First-principles data

crystal & symmetry & system & observed & theory & remark & ω$_{max}$(Γ) [cm⁻¹] \\
\hline
B11 ZrAg & P4/nmm & -1.5% biaxial strain in the (100) plane & - & GGA-PBEsol & without LO-TO splitting & 217 \\
Ni$_3$PdFe$_2$Mn$_2$ & P4mm, no. 99 & - & - & PET-OMat-S (machine-learned potential) & without LO-TO splitting & 260 \\
zinc-blende InP & F$\bar{4}$3m, no. 216 & - & highest zone-centre phonon = 305 cm⁻¹ (zinc blende, single crystal, 300 K, Raman scattering) & Vashishta (force field) & without LO-TO splitting & 320 \\
Sr2ZrNbO6 & P4/mmm & - & - & MACE-MPA-0 (machine-learned potential) & without LO-TO splitting & 653 \\
cinnabar (HgS) & P3$_2$21, no. 154 & (0001) in-plane biaxial strain of -3%, no out-of-plane cell relaxation & unstrained HgS (cinnabar, P3121): highest zone-centre phonon = 347.6 cm⁻¹ (powder, Raman spectroscopy) & PBE+D3(BJ) & without LO-TO splitting & 316 \\
Fe4Co3Ni & Cmmm & - & - & MACE-MPA-0 (machine-learned potential) & without LO-TO splitting & 259 \\
cubic ZrO$_2$ & Fm$\bar{3}$m, no. 225 & P = 4 GPa & ZrO2 (monoclinic, P21/c) at ambient pressure: highest zone-centre phonon = 757 cm⁻¹ (highest Raman-active mode, Raman spectroscopy) & r2SCAN meta-GGA & without LO-TO splitting & 587 \\
SnAl$_3$ & P6$_3$/mmc, no. 194 & - & - & PET-OMAD-S (machine-learned potential) & without LO-TO splitting & 246 \\
ordered Sc$_{0.5}$In$_{0.5}$N & R$\bar{3}$m, no. 166 & - & - & GGA-PBEsol & without LO-TO splitting & 580 \\
MgI$_2$ & - & 2D sheet & - & vdW-DF-cx & without LO-TO splitting & 303 \\
CrAgSSe & R3m, no. 160 & - & - & PET-OMat-S (machine-learned potential) & without LO-TO splitting & 285 \\
Nb$_2$S$_5$ & I4/mmm, no. 139 & - & - & GGA-PBE & without LO-TO splitting & 492 \\
beta-SiC & - & [110] axis strained uniaxially by -3% & unstrained SiC (3C (zinc blende), F-43m): highest zone-centre phonon = 797.5 cm⁻¹ (292 K, FTIR reflectance) & GFN1-xTB (tight binding) & without LO-TO splitting & 715 \\
NiCo$_5$Fe$_6$ & Cmmm, no. 65 & - & - & PET-OMat-S (machine-learned potential) & without LO-TO splitting & 289 \\
CdNiO$_4$ & Imma, no. 74 & - & - & PET-OMAD-S (machine-learned potential) & without LO-TO splitting & 846 \\
K$_{4}$ZnP$_{2}$ & No. 166 & (0001) in-plane biaxial strain of +4.5% & unstrained K4ZnP2 (R-3m): highest zone-centre phonon = 415 cm⁻¹ (powder, far-infrared absorption) & GGA-PBEsol & without LO-TO splitting & 413 \\